Computed values

Within PBE, rhodium ruthenium sulfide (RhRuS₃) in R32 is found to have a density of 6.05 g/cm³, an energy above competing phases of 102 meV/atom and a cohesive energy of 4.75 eV/atom.
Within r²SCAN+rVV10, tungsten oxide (WO₃) in R3 is found to have a magnetic moment of 0.00 μB/atom.
Within r2SCAN, YCuTe2 in R-3m is found to have a calculated band gap of 0.64 eV. In experiments on YCuTe2 (low-temperature trigonal, P-3m1), the band gap is 0.6 eV (ceramic).
Ta₃SI₇ in P6₃mc was studied in r²SCAN+rVV10, where its calculated band gap equals 0.76 eV.
H₃Cl₃O₂ in Cm was studied in rev-vdW-DF2, where its formation energy equals -0.57 eV/atom.
cesium yttrium cobalt oxide (CsYCoO₄) in R3̄ was studied in r²SCAN+U, where its largest atomic moment equals 2.94 μB, its magnetisation equals 0.00 T and its lead of parallel spins over the best other order equals -23.6 meV per magnetic atom.
Within r2SCAN, AgFeS2 in Pmc21 is found to have a density of 4.55 g/cm³ and a cohesive energy of 3.79 eV/atom. Experiment gives AgFeS2 (chalcopyrite, I-42d) a density of 4.53 g/cm³.
Within HSE06, MoO₂H in Pmn2₁ is found to have a calculated band gap of 2.32 eV.